Task: estimate the r²SCAN result for Nb₁₅Si₄N₂₁ (P-6m2, no. 187).
Answer: V/N 10.8 Å3/atom

Q: What does r²SCAN give for Li₂Lu₂Y₄N₇ (I4/mmm, no. 139)?
A: The V/N is 13.2 Å3/atom.

Task: estimate the r²SCAN result for Mg₅HfO₄(BO₃)₂ (P2/m, no. 10).
Answer: V/N 10.0 Å3/atom

Task: estimate the r2SCAN+rVV10 result for Cd₂InBi₅ (Cm, no. 8).
Answer: V/N 29.6 Å3/atom

Q: What does r2SCAN+rVV10 give for Ti₁₀CuGa₂Sb₅ (Cm, no. 8)?
A: The V/N is 17.2 Å3/atom.

Task: estimate the r²SCAN result for rock-salt DySb.
Answer: V/N 29.6 Å3/atom
Measurements on DySb (Fm-3m) find a volume of 29.12 Å³/atom (diffraction).

Q: What does optB86b-vdW give for ReB2-type WB₂ (P6₃/mmc, no. 194)?
A: The V/N is 9.6 Å3/atom.
In experiments on WB2 (P6/mmm), the volume is 8.03 Å³/atom (diffraction).

Q: What does r²SCAN give for MgCo2Ti9I6 (Pmm2)?
A: The V/N is 27.3 Å3/atom.

Q: What does r2SCAN+U give for Sr₆Ni₅O₁₅ (R32, no. 155)?
A: The V/N is 12.4 Å3/atom.

Task: estimate the r²SCAN result for SnVO₂ (R-3m, no. 166).
Answer: V/N 13.5 Å3/atom

Task: estimate the r²SCAN result for HfGeVN₄ (P4₁22, no. 91).
Answer: V/N 11.0 Å3/atom

Task: estimate the r2SCAN+rVV10 result for Hf(SeO₃)₂ (R-3, no. 148).
Answer: V/N 15.9 Å3/atom